Computed values

BST50 (BaSrTi2O6) (P4/mmm, No. 123), under biaxial strain of +3% in the (001) plane, other dimensions fixed / DFT (PBEsol) / E_strain: 26.30 meV atom⁻¹ / average in-plane stress (tensile positive): 11.04 GPa
rock-salt CsCl (Fm-3m), at 4 GPa / DFT (PBE) / atomic volume: 36.3 Å^3/atom; vs observed: CsCl (Fm-3m) at ambient pressure: volume 43.24 Å³/atom (diffraction)